Simulation summary

| Crystal | Space group | System | lab value | Theory | Result |
|---|---|---|---|---|---|
| CsNa$_2$ScCl$_6$ | R3 | - | - | HISS | calculated band gap 6.5 eV |
| tantalum diphosphide | P-1 | - | - | HSE06 | calculated band gap 0.0 eV |
| In$_2$Br$_4$ICl | Cm | - | - | r2SCAN+rVV10 | average volume per atom 32 Å³ per atom |
| K$_2$LaAgI$_6$ | P-3m1 | - | - | r2SCAN | hole eff. mass (directional harmonic avg.) 1.303 m₀ |
| GaAl3N3As | P3m1 | - | - | rVV10 | average volume per atom 14 Å³ per atom |
| Ag$_2$CuSbTe$_4$ | I-42m | -1% uniaxial strain along [100] | - | PBEsol | average volume per atom 30 Å³ per atom |
| TiFeIrIn | F-43m | - | - | PET-OMat-S (machine-learned potential) | longitudinal sound velocity v$_l$ (polycrystalline) 4.828 km/s; v$_t$ (polycrystal) 2.556 km/s; θ$_D$ from the mean sound velocity 343.8 K |
| Hf$_3$ZrPd$_6$Ag$_2$ | I4mm | - | - | r2SCAN | DOS within ~0.4 eV of E$_F$ 0.388 states/eV per atom; Γ-point frequency of the computational cell's topmost phonon branch 194.8 1/cm; energy relative to the composition-weighted average of Hf$_2$Pd$_3$Ag and Zr$_2$Pd$_3$Ag in their P4mm forms -0.259 meV/atom |
| ZrVN | P3m1 | - | - | r2SCAN+SOC | average volume per atom 13 Å³ per atom |
| wurtzite beryllium monoxide | P6$_3$mc | +1% uniaxial strain along [1-100] | - | r2SCAN | avg. transverse strain ε$_T$ -0.185 % |
| MgPt$_2$In | I4/mmm | +1.5% biaxial strain in the (001) plane | - | LDA | average volume per atom 16 Å³ per atom |
| α-molybdenum diboride | - | - | volume = 8.14 Å³/atom (diffraction) | SevenNet-l3i5 (machine-learned potential) | average volume per atom 9 Å³ per atom |